First-principles data

formula	space group	system	theory	V/N [Å³/atom]	experiment
K2PtC2	P-3m1	-	GGA-PBE	24.6	-
Sr4Bi3	I-43d	-	GGA-PBEsol	36.1	volume = 36.81 Å³/atom (diffraction)
TaPt3	Pmmn	under biaxial strain of -2% in the (001) plane	r²SCAN	15.3	unstrained TaPt3 (Pmmn): volume = 15.39 Å³/atom (diffraction)
wurtzite-derived ZnSiN2	-	-	GGA-PBE	10.6	-
SrHfSb2Se2	P4mm	-	GGA-PBEsol	25.0	-
Bi2SbSe3	P-3m1	-	PET-OMat-S (machine-learned potential)	27.6	-
2H-YCuO2	-	pressurized to 12 GPa	PET-OMAD-S (machine-learned potential)	13.8	-
SnCdS2	P4/mmm	-	LDA	21.0	-
Zr2CN	R-3m	under biaxial strain of +1% in the (0001) plane	r²SCAN	12.8	-
SnGe3Si2N8	Pm	under biaxial strain of +0.5% in the (010) plane	GGA-PBE	12.7	-
PtAg	Pm	-	EAM (force field)	15.5	-
ferroelectric orthorhombic HfO2	-	under biaxial strain of -0.75% in the (001) plane	CHGNet 0.3.0 (machine-learned potential)	11.2	unstrained HfO2 (P21/c): volume = 11.53 Å³/atom (diffraction)